EAM (force field) gives elemental iron (Fm-3m) a volume of 12 Å³ per atom. Measurements on Fe (Im-3m) find a volume of 11.76 Å³/atom (298 K, diffraction). PBEsol predicts that the neutral point defect Va_H (4-fold site) in TiNbH4 (R-3m) (supercell of 24 atoms) has a mean outward shift of the defect site's first shell of neighbours of -0.028 Å and a largest shift of a host atom of 0.029 Å. TPSS gives Hg2Mg5ZnS4Te4 (P1) a mean electron mass of 0.17 electron masses. PBEsol predicts that the (100) facet of TaNb3N4 (Imm2) (d_slab = 5.9 Å) has a surface energy of 2.9 J/m².